DFT results

| Crystal | Symmetry | System | Theory | Calculated minimum direct band gap [eV] | expt. |
|---|---|---|---|---|---|
| potassium chloride (KCl) | - | film with its surfaces parallel to the (110) planes, about 8 Å thick, with Rb for the outermost K | r²SCAN | 4.968 | - |
| sodium zinc antimonide (NaZnSb) | P4/nmm, #129 | (100) slab, 4.4 Å film | LDA | 0.584 | - |
| GeSi(010) | Imm2, #44 | 3.9 Å film, hydrogen-capped | GGA-PBE | 2.075 | - |
| AlBN$_2$(11$\bar{2}$0) | P3m1, #156 | 5.7 Å film | PBE0@PBE | 4.257 | - |
| C$_2$SiZr(11$\bar{2}$0) | P6$_3$mc, #186 | 8.2 Å film | revPBE | 1.017 | - |
| Ge$_3$Si(11$\bar{2}$0) | R3m, #160 | 6.0 Å film, hydrogen-capped | r²SCAN | 1.734 | - |
| lithium nitride hydride (Li$_4$NH) | I4$_1$/a, #88 | (110) slab, 6.8 Å film | RPBE | 1.982 | - |
| B$_2$Ba$_2$CaO$_6$(100) | C2/m, #12 | 4.2 Å film | HSE06@PBE | 3.733 | - |
| stishovite (SiO2) | P42/mnm | - | HSE06@PBE | 7.160 | optical gap 8.75 eV (single crystal, 290 K, optical absorption threshold) |
| indium sulfide (In$_2$S$_3$) | R$\bar{3}$m, #166 | two-dimensional crystal, 2 layers | HSE | 1.999 | bulk In2S3 (β, I41/amd): smallest direct gap 2.0 eV (300 K, optical) |
| silicon-I(111) | - | 9.5 Å film, hydrogen-capped | HSE | 2.530 | bulk Si (Fd-3m): smallest direct gap 3.4 eV (298 K, at Γ) |
| P2S3 | P-1 | sheet, 1 layer | PBE0@PBE | 3.983 | - |
| SeTeW | Pm, #6 | two-dimensional crystal, 2 layers | PBE+D3(BJ) | 1.102 | - |
| zinc oxide (ZnO) | - | film with its surfaces parallel to the (10$\bar{1}$0) planes, about 8 Å thick | PBEsol+D3 | 0.985 | - |
| HgMgTe$_2$(11$\bar{2}$0) | R3m, #160 | 4.6 Å film | LDA | 2.049 | - |
| CdI2-type hafnium disulfide | - | two-dimensional crystal, 4 layers | HSE | 2.763 | - |